First-principles data

h-BN (space group P63/mmc), +0.5% uniaxial strain along [11-20] by DD-RSH-CAM -> computed E<sub>g</sub> (direct) 7.057 eV [expt.: BN (hexagonal (h-BN), P63/mmc): smallest direct gap 6.45 eV (film, doped, 300 K, photocurrent excitation spectroscopy)]
YVO4 (space group I41/amd), -1.5% biaxial strain in the (001) plane by PBEsol+U -> computed E<sub>g</sub> (direct) 2.973 eV [expt.: unstrained YVO4 (I41/amd): band gap 3.7 eV (host lattice of activated phosphor)]
rhombohedral CdMg<sub>2</sub>O<sub>4</sub>Zn (space group R3m, no. 160) by sX-LDA -> computed E<sub>g</sub> (direct) 3.108 eV
cubic AlAsO<sub>6</sub>Sr<sub>2</sub> (space group Fm-3m, no. 225), -1% uniaxial strain along [111] by HSE03 -> computed E<sub>g</sub> (direct) 3.055 eV
rhombohedral Cd<sub>2</sub>S<sub>3</sub>Se<sub>2</sub>Zn<sub>3</sub> (space group R3m, no. 160) by HSE06 -> computed E<sub>g</sub> (direct) 1.717 eV
orthorhombic O<sub>4</sub>RhScZn (space group Imma, no. 74), +0.75% biaxial strain in the (100) plane by GGA-PBEsol -> computed E<sub>g</sub> (direct) 0.596 eV
KSiO2H (space group Cmcm), on the lattice of KCO2H by HSE06 -> computed E<sub>g</sub> (direct) 3.055 eV
wurtzite aluminum arsenide by GW (G₀W₀@r2SCAN) -> computed E<sub>g</sub> (direct) 2.801 eV [expt.: AlAs (zincblende, F-43m): smallest direct gap 3.14 eV (300 K, transmission)]
hexagonal PbTe (lead telluride) (space group P6<sub>3</sub>/mmc, no. 194) by HSE06 -> computed E<sub>g</sub> (direct) 0.490 eV [expt.: PbTe (rocksalt, Fm-3m): smallest direct gap 0.32 eV (300 K)]
AgCd2AlTe4 (space group I-42m), -1.5% biaxial strain in the (001) plane by HSE06 -> computed E<sub>g</sub> (direct) 1.836 eV, E<sub>strain</sub> 2.121 meV per atom, mean biaxial stress (tension positive) -0.693 GPa
monoclinic AsGaIn<sub>3</sub>P<sub>3</sub> (space group Cm, no. 8) by GGA-PBEsol -> computed E<sub>g</sub> (direct) 0.309 eV
rhombohedral Al<sub>3</sub>AsInSb<sub>3</sub> (space group R3m, no. 160) by evGW@r2SCAN -> computed E<sub>g</sub> (direct) 0.685 eV
orthorhombic K<sub>2</sub>LiNaSSe (space group Pmm2, no. 25), +0.5% biaxial strain in the (100) plane by HSE06 -> computed E<sub>g</sub> (direct) 3.490 eV
monoclinic Au<sub>2</sub>HgS<sub>3</sub>SiTe (space group Cm, no. 8), +2.25% biaxial strain in the (001) plane, other dimensions held by HSE06 -> computed E<sub>g</sub> (direct) 1.102 eV, E<sub>strain</sub> 3.900 meV per atom, mean biaxial stress (tension positive) 0.975 GPa
triclinic Hf<sub>2</sub>NbS<sub>12</sub>V<sub>5</sub> (space group P1, no. 1) by GGA-PBEsol -> computed E<sub>g</sub> (direct) 0.377 eV
CdZn5S6 (space group P-4m2) by GW (G₀W₀@PBEsol) -> computed E<sub>g</sub> (direct) 2.822 eV
Al2Te3 (space group I41md) by GGA-PBEsol -> computed E<sub>g</sub> (direct) 1.859 eV [expt.: Al2Te3 (hexagonal, P63mc): band gap 2.2 eV]
rhombohedral CdHg<sub>6</sub>Te<sub>7</sub> (space group R3m, no. 160) by HISS -> computed E<sub>g</sub> (direct) 0.400 eV, hole effective mass (harmonic mean over directions) 0.074 m_0
hexagonal AgAlO<sub>2</sub> (silver aluminate) (space group P6<sub>3</sub>/mmc, no. 194) by HSE06 -> computed E<sub>g</sub> (direct) 4.141 eV
half-Heusler GeIrTa, +2.4% biaxial strain in the (110) plane by DD-PBE0 -> computed E<sub>g</sub> (direct) 1.613 eV
Ga2S3 (space group I41md) by r²SCAN -> computed E<sub>g</sub> (direct) 3.096 eV [expt.: Ga2S3 (Cc): band gap 2.8 eV]
monoclinic ClF (chlorine monofluoride) (space group P2<sub>1</sub>/c, no. 14) by HSE06+D3 -> computed E<sub>g</sub> (direct) 4.402 eV
cubic boron arsenide (space group F-43m, no. 216), +3% uniaxial strain along [001], other dimensions held by r²SCAN -> computed E<sub>g</sub> (direct) 3.238 eV [expt.: unstrained BAs (zinc blende, F-43m): smallest direct gap 4.12 eV (300 K, spectroscopic ellipsometry)]
YScAl2N4 (space group C2/m), +2.4% biaxial strain in the (010) plane by HSE12s -> computed E<sub>g</sub> (direct) 2.656 eV
monoclinic PbSeTe<sub>2</sub>Zn<sub>2</sub> (space group Cm, no. 8) by HISS -> computed E<sub>g</sub> (direct) 2.542 eV
tetragonal ordered Mg<sub>0.25</sub>Zn<sub>0.75</sub>O (space group I-42m, no. 121), +1% uniaxial strain along [100], other dimensions held by evGW@r2SCAN -> computed E<sub>g</sub> (direct) 4.101 eV [expt.: Mg0.25Zn0.75O (alloy, P63mc): band gap 3.83 eV (film, optical absorption)]
monoclinic ZrS<sub>3</sub> (zirconium trisulfide) (space group P2<sub>1</sub>/m, no. 11), -3.6% biaxial strain in the (001) plane, other dimensions held by B1WC -> computed E<sub>g</sub> (direct) 1.631 eV [expt.: unstrained ZrS3 (ZrSe3 type, P21/m): smallest direct gap 2.57 eV (single crystal, E perpendicular to b, optical absorption)]
tetragonal AgGaHg<sub>2</sub>Te<sub>4</sub> (space group I-42m, no. 121), -1.2% biaxial strain in the (001) plane by HSE06 -> computed E<sub>g</sub> (direct) 0.560 eV, E<sub>strain</sub> 1.424 meV per atom, mean biaxial stress (tension positive) -0.562 GPa
SrCaAgP (space group F-43m) by r2SCAN0 -> computed E<sub>g</sub> (direct) 1.151 eV
tetragonal As<sub>2</sub>Ga<sub>4</sub>PSb (space group I-4, no. 82), -1% uniaxial strain along [110] by LC-ωPBE -> computed E<sub>g</sub> (direct) 5.611 eV, E<sub>strain</sub> 1.021 meV per atom, tension-positive uniaxial stress -1.484 GPa
orthorhombic AgAuBa<sub>2</sub>Lu<sub>2</sub>Se<sub>2</sub>Te<sub>4</sub> (space group Amm2, no. 38) by HSE06 -> computed E<sub>g</sub> (direct) 1.829 eV
ilmenite-type ZnSnO3 (space group R-3) by evGW@r2SCAN -> computed E<sub>g</sub> (direct) 4.215 eV [expt.: optical gap 3.7 eV (at an unstated temperature, by optical absorption)]